- 3R beta-CuCNS, Se$_{\mathrm{S}}$, 1 of 8 replaced: mBEEF calculated largest eigenvalue gap in the neighborhood of the Fermi level 2.494 eV, calculated HOMO-LUMO gap 2.494 eV; vs experiment: undoped CuCNS (beta, hexagonal (rhombohedral), R3m): band gap = 3.6 eV (powder, UV-visible absorption)
- Si2N2O (Cmc21): HSE06 calculated largest eigenvalue gap in the neighborhood of the Fermi level 6.642 eV, calculated HOMO-LUMO gap 6.642 eV
- RbK2SbBr6 (R3): HSE06 calculated largest eigenvalue gap in the neighborhood of the Fermi level 3.966 eV, calculated HOMO-LUMO gap 3.966 eV
- Li$_{2}$Ti$_{6}$O$_{13}$ (C2/m), Sn$_{\mathrm{Ti}}$ (site 2 of 3), 1 of 12 replaced: HSE06 (remark: doubtful: the cell isn't fully relaxed) calculated largest eigenvalue gap in the neighborhood of the Fermi level 4.565 eV, calculated HOMO-LUMO gap 4.565 eV; vs experiment: undoped Li2Ti6O13 (C2/m): band gap = 3.52 eV (powder)
- Ba$_{2}$Ag$_{2}$Se$_{3}$ (P-1), Cd$_{\mathrm{Ag}}$ (site 2 of 2), 1 of 8 replaced: HSE06 calculated largest eigenvalue gap in the neighborhood of the Fermi level 1.652 eV, calculated HOMO-LUMO gap 0.000 eV
- LiCa$_{4}$B$_{3}$N$_{6}$ (Im-3m), Ge$_{\mathrm{B}}$, 1 of 6 replaced: GW (G0W0 from r²SCAN) calculated largest eigenvalue gap in the neighborhood of the Fermi level 1.815 eV, calculated HOMO-LUMO gap 1.815 eV
- ordered TiCl$_{1.5}$I$_{1.5}$ (Amm2), Sn$_{\mathrm{Ti}}$, 1 of 8 replaced: HSE06+D3(BJ) (remark: doubtful: the cells may differ in a second way, such as a distortion that only some of them made, so their differences needn't come from the stated change) calculated largest eigenvalue gap in the neighborhood of the Fermi level 1.204 eV, calculated HOMO-LUMO gap 1.204 eV, total magnetic moment per cell 4 μB, maximum local spin moment 0.947 μB
- Mg$_{2}$Cd$_{3}$ZnSe$_{6}$ (Cm): r²SCAN0 calculated largest eigenvalue gap in the neighborhood of the Fermi level 3.277 eV, calculated HOMO-LUMO gap 3.277 eV
- GaS (R-3m), Pb$_{\mathrm{S}}$, 1 of 14 replaced: HSE06+D3 calculated largest eigenvalue gap in the neighborhood of the Fermi level 0.825 eV, calculated HOMO-LUMO gap 0.825 eV; vs experiment: GaS (3-layer polytype, R-3m): band gap = 2.55 eV (film, room-temperature photoluminescence)
- BaH$_{4}$O$_{3}$ (Pmc2$_{1}$), neutral V$_{\mathrm{O}}$ (4-fold site), 32-atom supercell: LDA calculated largest eigenvalue gap in the neighborhood of the Fermi level 4.276 eV, calculated HOMO-LUMO gap 4.276 eV
- IrAsTe (P213), neutral As vacancy, 48-atom cell: r2SCAN calculated largest eigenvalue gap in the neighborhood of the Fermi level 0.548 eV, calculated HOMO-LUMO gap 0.000 eV
- Te$_{2}$Br (Pnma): DD-r²SCANH calculated largest eigenvalue gap in the neighborhood of the Fermi level 0.833 eV, calculated HOMO-LUMO gap 0.833 eV; vs experiment: Te2Br (phase not stated): optical gap = 0.6 eV (powder, diffuse reflectance)